Simulation summary

HSE06 hybrid DFT predicts that AlB₄NP₄ [R3m, No. 160] (at 5 GPa) has an average volume per atom of 11 Å³/atom.

GFN1-xTB (tight binding) gives Bi₄Te₄SeS [P2/m, No. 10] (-0.75% uniaxial strain along [010]) (remark: doubtful: it relaxed to a cell whose proportions differ from the given one's by over 8%) an average volume per atom of 28 Å³/atom.

r2SCAN meta-GGA gives tantalum digermanide (TaGe₂) [C2/m, No. 12] an average volume per atom of 18 Å³/atom. Experimentally, TaGe2 (P6222) has a volume of 15.79 Å³/atom (diffraction).

BEEF-vdW gives AgCu [P4/mmm, No. 123] (-2% uniaxial strain along [100]) an average volume per atom of 15 Å³/atom.

r2SCAN meta-GGA predicts that Fe₂Si₈As₃P₅ [P1, No. 1] (P1 order with 53% unlike pairs) has an average volume per atom of 17 Å³/atom.

r2SCAN meta-GGA predicts that Cu4AlGa3O8 [P1] has an average volume per atom of 12 Å³/atom.

r2SCAN meta-GGA predicts that Au₂Pb₃ [P6₃/mmc, No. 194] has an average volume per atom of 27 Å³/atom.

DFT-LDA predicts that C₄H₈I₄Sn [P4̄2₁c, No. 114] (+1% biaxial strain in the (110) plane) has an average volume per atom of 17 Å³/atom. Experimentally, unstrained C4H8I4Sn (P-421c) has a volume of 19.25 Å³/atom (298 K, diffraction).

MACE-MPA-0 (machine-learned potential) gives Mo₃RuCN [Imm2, No. 44] (+1% uniaxial strain along [100]) an average volume per atom of 12 Å³/atom.

r2SCAN meta-GGA predicts that MoMnFeGa [F4̄3m, No. 216] has an average volume per atom of 12 Å³/atom.

r2SCAN meta-GGA gives Nb₈Cr [I4/mmm, No. 139] an average volume per atom of 17 Å³/atom.

HSE06 hybrid DFT gives CdPb₄S₃Se₂ [I4/mmm, No. 139] an average volume per atom of 27 Å³/atom.